DFT results

Crystal; Space group; Method; Atomic volume [Å³ per atom]; measured
NiMn2SbO6; P1; PBE+U; 11.5; -
Sr2HfTiO6; P2_1/c; r2SCAN+U; 12.8; -
Pt3Th2Cl14; C2/m; PBE; 42.2; -
orthorhombic MnAl6; -; r2SCAN; 15.2; -
VNi4Si; Pmn2_1; r2SCAN; 10.9; -
BaFeSi2O6; I4/mmm; r2SCAN; 14.2; -
CoPd3Pt2; P-62m; r2SCAN; 14.6; -
KNi2As2; I4/mmm; r2SCAN; 20.1; -
La2O(CN2)2; C2/c; r2SCAN; 13.9; volume = 13.86 Å³/atom (diffraction)
SrAl2P2; P6_3/mmc; HSE06; 22.7; -
Li5Mn6N6; Pmm2; r2SCAN; 10.7; -
PtSCl; C2/m; r2SCAN+D4; 22.2; -
RhPdAg2Cd4; P4mm; r2SCAN+rVV10; 17.3; -
Cs2NiPdCl6; P-3m1; r2SCAN+U; 26.2; -
Ti3Te; I-4; r2SCAN; 18.4; -
Ca2Mn2SnGe; P4mm; r2SCAN+rVV10; 22.9; -